DFT results

[SevenNet-0 (machine-learned potential)] YInSSe [R3m]: C44 = 10.27 GPa, Poisson's ratio (Voigt–Reuss–Hill average) = 0.316, polycrystalline longitudinal elastic wave velocity v_l = 3.455 km/s, transverse acoustic velocity v_T in polycrystalline form = 1.792 km/s, Debye temperature from elastic constants = 197.3 K
[r²SCAN] IrNi2 [No. 187] (remark: doubtful): C44 = 73.83 GPa, Poisson's ratio (Voigt–Reuss–Hill average) = 0.323, polycrystalline longitudinal elastic wave velocity v_l = 5.295 km/s, transverse acoustic velocity v_T in polycrystalline form = 2.707 km/s, Debye temperature from elastic constants = 392.2 K
[PET-MAD-S 1.6+D3(BJ) (machine-learned potential)] Bi4P2Se3 [No. 164]: C44 = 28.54 GPa, Poisson's ratio (Voigt–Reuss–Hill average) = 0.257
[PET-OMAD-S (machine-learned potential)] ZrHf2C2 [No. 166]: C44 = 83.26 GPa, Poisson's ratio (Voigt–Reuss–Hill average) = 0.237, polycrystalline longitudinal elastic wave velocity v_l = 5.291 km/s, transverse acoustic velocity v_T in polycrystalline form = 3.107 km/s, Debye temperature from elastic constants = 416.9 K
[PET-OMAD-S (machine-learned potential)] MgTl2SiS4 [No. 121]: C44 = 6.92 GPa, Poisson's ratio (Voigt–Reuss–Hill average) = 0.345
[SevenNet-0 (machine-learned potential)] RbNaZn2P2 [P-3m1]: C44 = 11.73 GPa, Poisson's ratio (Voigt–Reuss–Hill average) = 0.290, polycrystalline longitudinal elastic wave velocity v_l = 4.162 km/s, transverse acoustic velocity v_T in polycrystalline form = 2.264 km/s, Debye temperature from elastic constants = 261.2 K
[PET-MAD-S 1.6 (machine-learned potential)] Sn2LiNaCl6 [No. 146]: C44 = 4.51 GPa, Poisson's ratio (Voigt–Reuss–Hill average) = 0.273, polycrystalline longitudinal elastic wave velocity v_l = 2.345 km/s, transverse acoustic velocity v_T in polycrystalline form = 1.311 km/s, Debye temperature from elastic constants = 142.7 K
[PET-MAD-S 1.6 (machine-learned potential)] AlGaIn3N5 [No. 160]: C44 = 59.05 GPa, Poisson's ratio (Voigt–Reuss–Hill average) = 0.303, empirical Vickers hardness estimate = 10.66 GPa, polycrystalline longitudinal elastic wave velocity v_l = 6.345 km/s, transverse acoustic velocity v_T in polycrystalline form = 3.371 km/s, Debye temperature from elastic constants = 469.1 K
[PBEsol] Pb3S2Se [No. 123]: C44 = 18.15 GPa, Poisson's ratio (Voigt–Reuss–Hill average) = 0.270, polycrystalline longitudinal elastic wave velocity v_l = 3.527 km/s, transverse acoustic velocity v_T in polycrystalline form = 1.981 km/s, Debye temperature from elastic constants = 219.7 K, hole effective mass (harmonic mean over directions) = 0.117 m0
[PBEsol] Fe4RuNb [No. 216]: C44 = 141.1 GPa, maximum spin magnetic moment on a single atom = 1.466 μB, Poisson's ratio (Voigt–Reuss–Hill average) = 0.274, polycrystalline longitudinal elastic wave velocity v_l = 6.389 km/s, transverse acoustic velocity v_T in polycrystalline form = 3.566 km/s, Debye temperature from elastic constants = 516.5 K
[GFN1-xTB (tight binding)] Al5P4As [I-4m2]: C44 = 46.95 GPa, Poisson's ratio (Voigt–Reuss–Hill average) = 0.278, empirical Vickers hardness estimate = 5.448 GPa, polycrystalline longitudinal elastic wave velocity v_l = 6.742 km/s, transverse acoustic velocity v_T in polycrystalline form = 3.739 km/s, Debye temperature from elastic constants = 446.1 K
[PET-OMat-S (machine-learned potential)] AlInCaSe4 [No. 82]: C44 = 14.92 GPa, Poisson's ratio (Voigt–Reuss–Hill average) = 0.302, polycrystalline longitudinal elastic wave velocity v_l = 2.888 km/s, transverse acoustic velocity v_T in polycrystalline form = 1.537 km/s, Debye temperature from elastic constants = 163.0 K
[HSE06] Mn2OsSi [F-43m] (remark: not the ground state): C44 = 116.3 GPa, maximum spin magnetic moment on a single atom = 4.168 μB, Poisson's ratio (Voigt–Reuss–Hill average) = 0.349, polycrystalline longitudinal elastic wave velocity v_l = 5.252 km/s, transverse acoustic velocity v_T in polycrystalline form = 2.526 km/s, Debye temperature from elastic constants = 353.0 K
[PBEsol] Al2BSb3 [I-4m2]: C44 = 40.62 GPa, Poisson's ratio (Voigt–Reuss–Hill average) = 0.275, empirical Vickers hardness estimate = 5.146 GPa, polycrystalline longitudinal elastic wave velocity v_l = 4.829 km/s, transverse acoustic velocity v_T in polycrystalline form = 2.691 km/s, Debye temperature from elastic constants = 303.9 K
[CHGNet 0.3.0 (machine-learned potential)] WMnBaO6 [No. 149]: C44 = 25.79 GPa, Poisson's ratio (Voigt–Reuss–Hill average) = 0.331, polycrystalline longitudinal elastic wave velocity v_l = 4.397 km/s, transverse acoustic velocity v_T in polycrystalline form = 2.211 km/s, Debye temperature from elastic constants = 298.5 K
[PET-OMat-S (machine-learned potential)] Ni3In [I4/mmm]: C44 = 80.39 GPa, Poisson's ratio (Voigt–Reuss–Hill average) = 0.349, polycrystalline longitudinal elastic wave velocity v_l = 4.928 km/s, transverse acoustic velocity v_T in polycrystalline form = 2.376 km/s, Debye temperature from elastic constants = 338.4 K; vs experiment: Ni3In (P63/mmc): Debye temperature 297 K (single crystal, calorimetric, low-temperature specific heat)